First-principles data

Compound  Theory  Magnetic moment per atom [μB/atom]  expt.
olivine lithium cobalt(II) phosphate  GGA-PBE  0.43  saturation moment per atom 0.5143 μB (olivine, orthorhombic, along b, pulsed-field magnetization)